PET-OMAD-S (machine-learned potential) predicts that Cu4In3GaO8 [#10] (+2% uniaxial strain along [100]) has a volume of 13.1 Å³/atom.
PBE+D3(BJ) gives Hf2ZrSe4Te2 [#12] (+1.2% biaxial strain in the (100) plane) a volume of 26.5 Å³/atom.
PBE gives NiFe [#99] (started as Cmm2) a volume of 11.4 Å³/atom. As measured, NiFe (P4/mmm) has a volume of 11.49 Å³/atom (diffraction).
PET-OMat-S (machine-learned potential) gives YSc2AlN4 [#12] (+1% biaxial strain in the (100) plane) a volume of 11.9 Å³/atom.
PBE+D3(BJ) gives WMoS4 [#187] (+2% uniaxial strain along [11-20]) a volume of 17.6 Å³/atom.
PBE predicts that Ti3VSi2Ge2 [#47] has a volume of 15.1 Å³/atom.
r2SCAN+D3(BJ) predicts that tetradymite-type Sb2SeTe2 [R-3m] (+1.6% biaxial strain in the (0001) plane) has a volume of 31.3 Å³/atom. As measured, unstrained Sb2SeTe2 (R-3m) has a volume of 30.32 Å³/atom (302 K, diffraction).
PBEsol predicts that CsCl-type MgSc (+1.6% uniaxial strain along [110]) has a volume of 22.7 Å³/atom.